First-principles data

| Compound | Space group | Functional | Remark | Result | measured |
|---|---|---|---|---|---|
| Sm2O3 | Ia-3, no. 206 | r²SCAN | 4f levels left out | computed energy band gap 4.28 eV | band gap = 5.0 eV (cubic) |
| Li3Hf9N11 | P-3m1, no. 164 | r²SCAN | - | average volume per atom 11.5 Å^3/atom | - |
| KCuZnTiSe3S | Ama2, no. 40 | r²SCAN | - | ΔHf -1.09 eV per atom | - |
| W(NH3)O3 | Pc | HSE06 | - | computed energy band gap 3.42 eV | - |
| MgZr3N4 | I4/mmm, no. 139 | r²SCAN | - | density ρ 6.30 g/cc; formation energy with respect to competing phases 14 meV atom⁻¹; cohesive energy per atom 6.54 eV per atom; DOS at EF 0.22 per eV per atom | - |
| VWO5 | P-1, no. 2 | r²SCAN+U | the magnetic order is undecided | magnetization M 0.14 μB/atom | - |
| GaHfTaN4 | Imma, no. 74 | HSE06 | - | computed minimum vertical gap between the valence and conduction bands 0.61 eV | - |
| La4Cu2O | I4/mmm, no. 139 | r²SCAN | - | density ρ 6.49 g/cc; formation energy with respect to competing phases 45 meV atom⁻¹; cohesive energy per atom 4.69 eV per atom; DOS at EF 0.88 per eV per atom | - |
| Sc4GaS2 | Cmcm, no. 63 | r²SCAN | - | magnetization M 0.00 μB/atom | - |
| MgF2 | P-31m | HSEsol | - | computed minimum vertical gap between the valence and conduction bands 9.43 eV; density ρ 3.28 g/cc; formation energy with respect to competing phases 41 meV atom⁻¹ | MgF2 (P42/mnm): band gap = 12.2 eV, density = 3.18 g/cm³ (Irtran 1) |
| GeS | Cmcm, no. 63 | HSE06 | - | computed energy band gap 0.58 eV | GeS (Pnma): band gap = 1.59 eV (single crystal, room-temperature absorption) |
| CuAuTlP2 | Cmcm, no. 63 | r²SCAN | - | average volume per atom 20.1 Å^3/atom | - |